DFT results

DFT-LDA run on W2MoSi6 (100) [C2/m], 17.6-Å-thick slab (remark: doubtful: it includes the strain energy of another functional's geometry) finished: surface energy = 2.92 J/m2
PET-OMat-S (machine-learned potential) run on Zr4Al2CN [P-3m1], neutral Zr-on-Al antisite, 32-atom cell, from the pure elements finished: defect formation energy = 0.89 eV
PET-MAD-S 1.6 (machine-learned potential) run on IrSbS [Pmn21], (100) surface, 5.8 Å film finished: surface energy = 1.56 J/m2
PET-OMat-S (machine-learned potential) run on SnS2 [Fd-3m] finished: volume = 24.2 Å³/atom
DFT (PBE) run on cubic BaTiO3 [Pm-3m] finished: mean electronic relative permittivity = 6.713, long-wavelength refractive index (mean over directions) = 2.591, birefringence (extraordinary less ordinary index) = 0.000; vs experimental value: refractive index 2.4 (cubic perovskite, single crystal, paraelectric phase); BaTiO3 (P4mm): size of the birefringence 0.097 (single crystal, at 450 nm); BaTiO3 (tetragonal perovskite, P4mm): electronic permittivity 5.3 (single crystal, ellipsometry)
PBE+D3(BJ) run on Cd3Se2Te [P3m1], Sb-on-Se substitution (site 1 of 4), with 8.33% antimony (remark: doubtful) finished: net spin moment of the cell = 0.001 μB, largest spin moment on one atom = 0.000 μB
DFT (PBE) run on Ga3AlS6 [Cm], (010) surface, 5.5 Å film (remark: doubtful: the cells may differ in a second way, such as a distortion that only some of them made, so their differences needn't come from the stated change) finished: electron affinity = 4.52 eV
DFT (PBEsol) run on LiSc [P4/mmm] finished: volume = 21.3 Å³/atom